DFT results

formula	space group	system	expt.	functional	result
Al2Ag2STeSe2	C2	-	-	PBEsol+D3(BJ)	calculated smallest direct gap 1.172 eV
Ga4PAsSb2	Pmm2	-	-	HSE06	calculated smallest direct gap 0.899 eV
scheelite-type yttrium vanadate	-	ε_[001] = -1%, uniaxial	unstrained YVO4 (I41/amd): band gap = 3.78 eV (optical absorption)	GLLB-SC	calculated smallest direct gap 4.567 eV
BeCd2S3	P3m1	-	-	AM05	calculated smallest direct gap 1.468 eV
CdBe4S5	I-4m2	-	-	LDA	calculated smallest direct gap 2.527 eV
Zr2N2S	I4/mmm	-	-	HSE06	calculated smallest direct gap 2.100 eV
GaInCu2Te2Se2	Fmm2	-	-	HSE06	calculated smallest direct gap 0.566 eV; hole mass (harmonic mean over directions) 0.199 m_e
PtO2	P63mc	+2% biaxial strain in the (0001) plane, other dimensions held	-	GW (G0W0 from r²SCAN)	calculated smallest direct gap 3.220 eV
CaBaF4	Cmc21	-	-	DD-PBE0+SOC	calculated smallest direct gap 11.54 eV
Ba3Sc4O9	R-3	-	-	DD-r²SCANH+SOC	calculated smallest direct gap 6.182 eV
AlKTe2	I4/mcm	-	-	r²SCAN	calculated smallest direct gap 2.213 eV
cubic boron monoarsenide	F-43m	ε_[110] = +0.8%, uniaxial	unstrained BAs (F-43m): smallest direct gap = 4.12 eV (298 K, ellipsometry)	HSE06	calculated smallest direct gap 4.046 eV; energy relative to the unstrained cell 0.861 meV/atom; uniaxial stress, positive in tension 2.567 GPa
InScYN3	P3m1	-	-	LAK	calculated smallest direct gap 2.595 eV
ZrRu2Si	Fm-3m	-	-	HSE06	calculated smallest direct gap 0.965 eV
YLiS2	I41/amd	-	-	HSE06	calculated smallest direct gap 2.947 eV
SrAl2S2Se2	Cccm	on the lattice of SrGa2S2Se2	-	HSE12	calculated smallest direct gap 4.640 eV
In2AlGa3N6	P1	-	-	HSE06	calculated smallest direct gap 2.267 eV; hole mass (harmonic mean over directions) 0.406 m_e
TeBiI	P3m1	-	TeBiI (P-3m1): band gap = 0.38 eV	TASK	calculated smallest direct gap 2.043 eV
AlAuTi	F-43m	cell parameters taken from HfAuAl	-	GW (G0W0 from r²SCAN)	calculated smallest direct gap 1.299 eV
PdSe2Br6	P-1	-	-	HSE06+D3	calculated smallest direct gap 2.572 eV
AgNaF2	P21/m	ε_[100] = -1%, uniaxial	-	DD-RSH-CAM	calculated smallest direct gap 6.093 eV
TiSn2Se4S2	C2/m	-	-	HSE06+D3(BJ)	calculated smallest direct gap 0.901 eV
Au2BaP4	Fddd	-	-	GGA-PBEsol	calculated smallest direct gap 0.535 eV
In4HgAs4S	R3m	-	-	HSE12s	calculated smallest direct gap 0.401 eV